| formula | space group | system | theory | remark | result | experiment |
|---|---|---|---|---|---|---|
| ordered Rb0.5Na0.5F | #166 | neutral Na self-interstitial (Na_i), 28 atoms per supercell, pure elements as reference | GGA-PBEsol | doubtful: it includes the strain energy of another functional's geometry | formation energy E_f 2.5 eV | - |
| NiCu2 | Fm-3m | (111) surface, 6.3 Å film | GGA-PBE | - | average distance from each atom to its closest neighbor 2.335 Å; separation of the film's two opposite outermost atomic planes 3.819 Å; minimum nearest-neighbour distance 2.314 Å | - |
| GeSb2Te4 | #160 | neutral missing Sb atom (V_Sb) (site 1 of 2), supercell size: 28 atoms | r2SCAN+rVV10 | - | mean outward relaxation of the nearest neighbours around the defect -0.047 Å; maximum host-atom displacement 0.264 Å | - |
| RuIr | R-3m | (10-11) surface, 7.0 Å film | PET-OMat-S (machine-learned potential) | - | surface energy 2.8 J m-2 | - |
| SiO2 | C2221 | (110) surface, 4.4 Å film | HSE06@PBE | - | theoretical Eg^dir 7.472 eV | bulk SiO2 (P42/mnm): optical gap = 8.75 eV (single crystal, 290 K, optical absorption threshold) |
| (100)-oriented ordered Si1.5Ge0.5C surface | #119 | 9.8-Å-thick slab | GGA-PBEsol | doubtful: the k-mesh, or the interpolation on it, may be too coarse | surface energy 1.1 J m-2 | - |
| HgZn2SeTe2 | P3m1 | - | PET-MAD-S 1.6 (machine-learned potential) | - | lowest zone-centre optic mode frequency (negative when imaginary) 26.76 1/cm | - |
| Li2Co3NbO8 | R-3m | neutral O interstitial, 28-atom cell, from the pure elements | GGA-PBEsol | - | formation energy E_f 1.1 eV | - |